Computed values

When BaTa₂V₂O₁₁ in No. 166 is calculated with r2SCAN+U, the ΔEf is -2.96 eV per atom. When BaLaMgRuO₆ in No. 82 is calculated with HSE, the computed Eg is 2.48 eV. We ran HSE on hemimorphite (Zn₄Si₂O₇(OH)₂·H₂O) and found that its computed Eg is 5.22 eV. We ran RPBE on TiCoNi₂(001) surface in No. 63 (slab: large) and found that its O adsorption energy (RPBE) is -1.039 eV, its *OOH adsorption energy ΔE from RPBE is 2.74 eV and its relative adsorption energy Ead(O) − Ead(OOH) at the RPBE level is -3.78 eV. We ran optB86b-vdW on BaZnAl in No. 63 and found that its average volume per atom is 30.0 A^3/atom. As measured, La2Hf2O7 (pyrochlore, Fd-3m) has an optical gap of 5.55 eV (film, indirect, annealed at 950 C, transmittance Tauc plot). When La₂Hf₂O₇ pyrochlore is calculated with QSGW with the vertex, the QP energy gap at the vertex-corrected QSGW level is 7.44 eV and the Eg^dir (QSGW + vertex) is 7.44 eV. We ran r²SCAN on Sc2Rh5P2 in P4/mmm and found that its magnetization M is 0.00 μB per atom. When OsAl in Pm-3m is calculated with r²SCAN, the average volume per atom is 13.5 A^3/atom. We ran r2SCAN+U on the neutral V_O defect in Ca₁₀AlTi₈NbSi₁₀O₅₀ in No. 2 and found that its vacancy-induced change in total magnetic moment is 2 μB. In the lab, TlIn3S5 (C2/m) shows a volume of 23.56 Å³/atom (diffraction). When TlIn3S5 in C2/m is calculated with r2SCAN+rVV10, the average volume per atom is 23.7 A^3/atom. When Bi₁₄MoO₂₄ in No. 1 is calculated with derived from HSE06, and from the study of self-trapping (r2SCAN, with the carrier's self-interaction removed), with any spin-orbit correction, the computed bandgap with any SOC correction, minus the depth of the hole polaron level is 2.06 eV. When SiTeS in P21/c is calculated with r2SCAN+D4, the average volume per atom is 29.6 A^3/atom. When KAlTe2 in C2/c is calculated with r2SCAN+rVV10, the ρ is 3.80 g/cm3, the energy above the lowest-energy combination of other phases is 10 meV per atom and the cohesive energy per atom is 3.36 eV per atom. We ran the study of doping limits (r2SCAN+rVV10, against HSE06's band edges) on K₅Se₃ in No. 87 and found that its n-type Fermi-level pinning position below the conduction band edge is 0.76 eV and its p-type doping limit above the VBM is -0.10 eV. When Hf₃₅Cu in No. 187 (spin-restricted) is calculated with r²SCAN, the ρ is 13.20 g/cm3, the cohesive energy per atom is 6.27 eV per atom and the density of states at the Fermi energy is 0.666 per eV per atom. When Tb₅NiPb₃(11-21) surface in No. 193 (spin-restricted) is calculated with r²SCAN, the surface energy σ is 1.12 J/m². When SrPbO₂ in No. 11 (scheme: MBD-FI, parts: layers) is calculated with HSE06 without dispersion (on r2SCAN+rVV10's structures), the HSE06 interlayer binding energy without van der Waals correction is -3.5 meV/Å^2. We ran a search for surface states (r2SCAN) on InV3O9 in C2/c (remark: may differ on a face or cut of like energy; a learned potential puts a cut that couldn't be used 0.12 J/m² lower) and found that its computed Eg(surface, semilocal) is 2.61 eV. Experiment gives PbMgF6 (R-3) a volume of 13.88 Å³/atom (diffraction). We ran r²SCAN on PbMgF₆ in No. 148 and found that its average volume per atom is 13.8 A^3/atom. We ran r²SCAN on Sr₂₄Nb₁₅O₆₀(SeO₄) in No. 160 and found that its average volume per atom is 15.6 A^3/atom. We ran r²SCAN on NaNiAsO₄ in No. 148 and found that its average volume per atom is 13.3 A^3/atom. We ran r2SCAN+rVV10 on olivine-type Mn2SiS4 in Pnma and found that its magnetization M is 0.00 μB per atom. We ran r²SCAN on Pd₅Hg₃ in No. 65 and found that its magnetization M is 0.00 μB per atom. When Ca₃Pd₂Al₉(001) surface in No. 71 is calculated with r2SCAN+rVV10, the workfunction is 3.39 eV. We ran r²SCAN on Zr₉O₂N₄(310) surface in No. 12 and found that its surface energy σ is 1.54 J/m². We ran a fit to the RPA's screening (on r2SCAN's bands) on La3YSc4O12 in Pm and found that its screening wave vector is 1.45 Å⁻¹. We ran BEEF-vdW on Sc₂CuGa₈ in No. 123 and found that its ΔEf is -0.34 eV per atom. When Li₄YAs₂ in No. 166 is calculated with r²SCAN, the computed Eg is 0.00 eV. We ran r2SCANh on Y₈MnTi₄Sn₃O₂₈ in No. 10 and found that its ΔEf is -3.27 eV per atom. In experiments on Zn0.8Mg0.2O (alloy, wurtzite, P63mc), the optical gap is 3.75 eV (film, 300 K, nominal composition, Mg fraction 0.1725 by EDX, Tauc plot of absorption). We ran DD-RSH-CAM on MgZn4O5 in P3m1 and found that its computed DD-RSH-CAM band gap is 4.39 eV. When Ti₂Ta₂C₃ in No. 166 is calculated with r²SCAN, the compression modulus is 260 GPa. When HfNb₃C₄ in No. 65 is calculated with r²SCAN, the shear modulus is 211 GPa and the Young's modulus E is 512 GPa.